DFT results

1. ScSbTe₃, 2D slab: HSE06 computed energy gap 0.75 eV
2. AlBN₂ (Pmc2₁, No. 26), under uniaxial strain of +3% in the [100] direction: GW (G0W0 from PBE) computed energy gap 5.86 eV
3. w-boron nitride (P6₃mc, No. 186): rSCAN computed energy gap 5.79 eV [experimental value: BN (phase not stated): band gap 6.0 eV]
4. HfSnS4 (P-3m1), +0.8% biaxial strain in the (0001) plane: HSE06@PBE computed energy gap 1.76 eV
5. Pt₂SSe₃, 2D slab: PBE computed energy gap 1.41 eV
6. B2 LuAu (Pm-3m): PBE computed energy gap 0.00 eV [experimental value: band gap 0 eV (CsCl type, a metal, no gap)]
7. Mo₂SeTe₃ (P3m1, No. 156): revTPSS computed energy gap 0.58 eV
8. InGa₂P₃ (P3m1, No. 156), (0001)-plane biaxial strain: +1.5%: GW (G0W0 from LDA) computed energy gap 1.53 eV
9. Hf5Ge3 (P63/mcm), -0.5% biaxial strain in the (10-10) plane: PBE computed energy gap 0.00 eV [experimental value: unstrained Hf5Ge3 (P63/mcm): band gap 0 eV (metallic, no gap)]
10. tantalum pentoxide (Ta₂O₅) (Cmmm, No. 65), (001)-plane biaxial strain: +2.25%: GW (G0W0 from PBE) computed energy gap 3.26 eV [experimental value: unstrained Ta2O5 (Amm2): band gap 4.0 eV (powder, diffuse reflectance)]
11. HfPtS₂Se₂ (P3m1, No. 156), +2% strain along [11̄00], no Poisson relaxation: GLLB-SC computed energy gap 1.18 eV
12. Ba₂YInSe₅ (Cmc2₁, No. 36): r2SCAN computed energy gap 1.62 eV [experimental value: band gap 2.31 eV (powder, diffuse reflectance)]
13. Sn3Ge3N8 (Pm): HSE06@PBE computed energy gap 1.74 eV
14. NbCoSn half-Heusler: GW (G0W0 from PBE) computed energy gap 0.91 eV
15. Hf₄C₃N (R3̄m, No. 166): r2SCAN computed energy gap 0.00 eV
16. titanium monoantimonide (TiSb) (Fm3̄m, No. 225): PBEsol computed energy gap 0.00 eV
17. Ba₂SO (P4/mmm, No. 123): PBEsol computed energy gap 1.53 eV
18. Ga₂AlN₃ (P3m1, No. 156): AM05 computed energy gap 2.18 eV [experimental value: Ga2AlN3 (alloy, P63mc): band gap 4.09 eV (film, photoluminescence peak)]
19. TiTaRu₂ (P4/mmm, No. 123), under +1.5% shear between [100] and [001]: PBE computed energy gap 0.00 eV
20. TiSiC₂ (P3m1, No. 156), (0001)-plane biaxial strain: +2%: PBEsol computed energy gap 1.16 eV
21. NaInS₂ (R3̄m, No. 166), under biaxial strain of +3% in the (0001) plane, other dimensions fixed: PBEsol computed energy gap 1.69 eV [experimental value: unstrained NaInS2 (R-3m): band gap 2.3 eV]
22. 1T-HfS2 (P-3m1), +0.75% shear strain between [1-100] and [0001]: rSCAN computed energy gap 1.15 eV [experimental value: unstrained HfS2 (P-3m1): band gap 1.9 eV]
23. Sn2S3Se (P3m1), at 1.5 GPa: PBE computed energy gap 0.57 eV
24. GaAl2PAs2 (I-4m2), +3% biaxial strain in the (001) plane, other dimensions held: GW (G0W0 from PBE) computed energy gap 1.65 eV
25. GeSb₂Se₂Te₂, 2D slab, uniaxial Δa/a_0 = +0.75%, with a the shortest lattice vector: r2SCAN+SOC computed energy gap 0.17 eV
26. Cd2Zn5O7 (R3m): PBE (remark: doubtful: the gap is so narrow that the bands may be crossed or inverted) computed energy gap 0.08 eV
27. CdHgS₂ (R3m, No. 160): r2SCAN+rVV10 computed energy gap 0.00 eV
28. SnSi₃O₈ (Cmmm, No. 65), under +2.25% shear between [010] and [001]: HSE06@PBE computed energy gap 5.49 eV
29. AlInN₂ (P3m1, No. 156), in the AlGaN₂ lattice: GW (G0W0 from PBE) computed energy gap 2.71 eV [experimental value: Al0.5In0.5N (alloy, wurtzite, P63mc): optical gap 2.56 eV (film, sputtered on sapphire, degenerate n-type 10^20-10^21 cm-3, Burstein-Moss shifted)]
30. WMoTe₄ (P3̄m1, No. 164): HSE06@PBE computed energy gap 1.11 eV
31. tetragonal β-bismuth oxide: HSE06 computed energy gap 2.61 eV [experimental value: band gap 2.58 eV (β, indirect)]
32. InGaSb₂ (Pmmn, No. 59): PBE computed energy gap 0.00 eV [experimental value: Ga0.5In0.5Sb (alloy, F-43m): band gap 0.34 eV]